With HSE06@PBE, we obtain for an isolated sheet of Sb2Se3 a calculated energy band gap of 1.3 eV.
Calculations on Zn4MgS4Se (R3m, #160) with PET-MAD-S 1.6+D3(BJ) (machine-learned potential) yield a volume per atom of 20 Å3/atom.
Calculations on HfSSe (C2/m) with DFT (LDA) yield a calculated energy band gap of 0.4 eV.
With PET-OMat-S+D3(BJ) (machine-learned potential), we obtain for an isolated sheet of InScSe3 (P3m1, #156) (N = 2 layers) an energy of cleavage of 0.5 J m⁻².
Calculations on the (010) face of MoWNbC3 (Amm2, #38) (4.4 Å thin film) with DFT-PBE yield a mean nearest-neighbor separation of 2.092 angstrom, a film thickness measured between the outermost atomic centers of 2.859 angstrom and a shortest interatomic contact of 2.014 angstrom.
Calculations on AlAgRuTi (F-43m, #216) with DFT-PBE yield a D(E) averaged from about 0.2 eV below to about 0.2 eV above EF of 0.751 states/eV per atom and an average vF of 3.645 10⁵ m/s.
With r2SCAN+rVV10, we obtain for the point defect Fe_Ga (site 2 of 3) in Ga3In2PAs4 (Cm, #8) (site fraction 1/9) a net μ_spin per cell of 4.98 μ_B and a maximum local spin moment of 3.581 μ_B.
Calculations on the (001) surface of PdCu3As2 (P-4m2) (11.8 Å film) with PW91 yield a workfunction of 4.5 eV.
With DFT (LDA), we obtain for an isolated sheet of GaS (R-3m, #166) (N = 3 layers) a VBM depth below vacuum of 5.9 eV. In experiments on GaS (P63/mmc), the ionisation energy is 6.5 eV (ultraviolet photoemission in ultrahigh vacuum).
Calculations on the (110) face of CuNiSi (F-43m, #216) (9.5 Å thin film) with DFT-r2SCAN (remark: doubtful: it includes the strain energy of another functional's geometry) yield a surface energy γ of 1.6 J m⁻².
With PBE+D3, we obtain for the (110) face of CsCl-type MgAu (18.4 Å thin film) a workfunction of 4.2 eV.
With rSCAN, we obtain for TiHfN2Cl2 (P21/m, #11) a calculated energy band gap of 1.4 eV.